Ba2SrCaTe4 (#10) / PET-MAD-S 1.6+D3(BJ) (machine-learned potential) / lowest zone-centre optic mode frequency (negative when imaginary): 44.02 cm^-1 / average lattice thermal conductivity at 300 K: 4.432 W m-1 K-1 / average κL at 300 K (isotopically pure): 4.502 W m-1 K-1
Cu2Al2Te2SeS (#1) / PET-MAD-S 1.6 (machine-learned potential) / formation energy per atom: -0.63 eV/atom
RbNa2AuO2 (Pnnm) / r2SCAN (remark: without LO-TO splitting) / highest Γ-point phonon frequency: 610 cm^-1
GeO2 (Pna21), +1% uniaxial strain along [100] / r2SCAN / V/N: 15.5 Å³ per atom [lab value: unstrained GeO2 (P42/mnm): volume 9.23 Å³/atom (diffraction)]
LiKO (R3m) / PBEsol / density: 2.260 g/cm^3 / average nearest-neighbor distance ⟨dNN⟩: 2.210 Å / a-axis lattice constant: 3.442 Å / unit-cell parameter c: 13.33 Å / mean bond length between the Li site and its 3 nearest neighbours: 2.005 Å
In2Al4P3Sb3 (#156), -2% biaxial strain parallel to (11-20) / r2SCAN / elastic strain energy: 8.566 meV per atom / ⟨σ∥⟩ (tension positive): -2.584 GPa
MgSn2Bi2 (#36) / HSE06 / theoretical band gap Eg: 0.00 eV
Al4GeSnO10 (#38) / rigid-ion Morse (force field) / bulk modulus: 202 GPa
ScZrNi2 (#123) / PBEsol / formation energy per atom: -0.43 eV/atom
HfIrCuSn (I-4m2) / r2SCAN / theoretical minimum direct band gap: 0.916 eV
Mg2SeS (P-4m2), 3 + 3 superlattice / r2SCAN / V/N: 24.3 Å³ per atom
ScRu3C (#221) / SOGGA / lowest zone-centre optic mode frequency (negative when imaginary): 132.4 cm^-1
Sc6Ga2N (#225), +0.5% biaxial strain parallel to (001) / PET-OMat-S (machine-learned potential) / V/N: 19.2 Å³ per atom
In4P3Sb (Pmm2) / HSE12s / V/N: 27.7 Å³ per atom
LaAg2Al3 (#191), in the unit cell of LaPd2Al3 / rMS-RPBEl / density of electronic states g(E) within roughly 0.2 eV on either side of the Fermi level: 0.270 states/eV per atom
HfZrSe3Te (P3m1), -2.25% uniaxial strain along [1-100] / r²SCAN+D3(BJ) / average Poisson strain: 0.453 %
ZnAsSe2S (#2), in the unit cell of ZnPSe2S / HSE06+D3(BJ) / theoretical band gap Eg: 1.93 eV
NbRu2Al (Fm-3m), +0.5% biaxial strain in the (001) plane / r²SCAN+D3(BJ) / density of electronic states g(E) within roughly 0.2 eV on either side of the Fermi level: 0.047 states/eV per atom / elastic strain energy: 1.113 meV per atom / ⟨σ∥⟩ (tension positive): 2.472 GPa
PbGe3Si (Imm2), +3% uniaxial strain along [010] / WC / theoretical band gap Eg: 0.00 eV
ordered PbSe0.8Te0.2 (#166), +2% biaxial strain parallel to (0001) / LDA / V/N: 29.1 Å³ per atom
ZnBiI (#63) / LDA / formation energy per atom: -0.37 eV/atom
ZnSiO3 ilmenite, -2.25% axial strain in the [1-100] direction / HSE06 / theoretical band gap Eg: 5.95 eV
SrSnSO6 (#149) / vdW-DF2 / average electron effective mass: 0.42 m_0
CaNi4AsP2 (#123) / AM05 / V/N: 13.5 Å³ per atom
Ge7S2Se2Te3 (#12) / PET-OMAD-S (machine-learned potential) / formation energy per atom: -0.17 eV/atom
SnGe3S2Se2 (R3m), at 3 GPa / PBEsol / lowest zone-centre optic mode frequency (negative when imaginary): 48.24 cm^-1
ordered In0.5Al0.5N (#166), pressure: 2.5 GPa / r2SCAN / volume strain εV: -1.079 %
magnetite (Fe3O4) (#227) / r2SCAN / V/N: 10.8 Å³ per atom [lab value: volume 10.49 Å³/atom (diffraction)]
CaBi (#194), +1.6% biaxial strain parallel to (0001) / vdW-DF3-opt2 / theoretical band gap Eg: 0.00 eV
La2AuZn (#6) / r2SCAN / density: 8.139 g/cm^3 / average nearest-neighbor distance ⟨dNN⟩: 3.060 Å / a-axis lattice constant: 4.022 Å / b lattice parameter: 4.732 Å / unit-cell parameter c: 6.102 Å / ∠(a, c) of the conventional cell: 108.4 °
MgLa2HfO6 (#148) / r²SCAN-L / harmonic mean of the directional hole effective masses: 1.156 m_0
V3AlC2 (#194) / HSE06 / bulk modulus: 223 GPa